Compound	Space group	Case	Method	Remark	V/N [Å³ per atom]	measured
Mn3Nb(PO4)6	R3	-	r²SCAN	-	12.4	-
HoRu2SiC	Cmcm	-	r²SCAN	-	14.8	-
Zr0.975Si0.025O2	P21/c	random alloy	r²SCAN	-	11.8	-
Cd0.5Mg0.5Se	P63mc	random alloy	r²SCAN+rVV10	-	27.2	-
Mn2Sc2O7	Fd-3m	-	r²SCAN+U	-	10.0	-
PbY2I2	R-3m	-	r²SCAN+rVV10	-	35.4	-
Ti0.5Fe0.5B	Pnma	statistically disordered mixed crystal	r²SCAN	-	9.4	-
Hf0.75V0.25N	Fm-3m	statistically disordered mixed crystal	r²SCAN	-	11.2	-
TcSO6F	P21/c	-	r²SCAN+rVV10	-	13.1	-
La3Mg4Zn4	Immm	-	r²SCAN	-	24.1	-
rock-salt MnSe	-	-	r²SCAN	-	19.9	volume 20.66 Å³/atom (diffraction)
Zr(Se0.9695O0.0305)2	P-3m1	statistically disordered mixed crystal	r²SCAN+rVV10	The cell didn't keep the structure that is given, since its atoms moved up to 0.9 Å from their sites, so its values are those of a distorted form	25.4	-
Sr0.35Ca0.65WO4	I41/a	statistically disordered mixed crystal	r²SCAN	-	13.6	-
Pb0.636Sn0.364S	Fm-3m	statistically disordered mixed crystal	r²SCAN+rVV10	-	25.8	-
schafarzikite-type NiSb2O4	-	-	r²SCAN+U	-	15.1	volume 14.79 Å³/atom (diffraction)
HgSTe (88.1% Te)	P3221	statistically disordered mixed crystal	r²SCAN+rVV10	-	30.1	-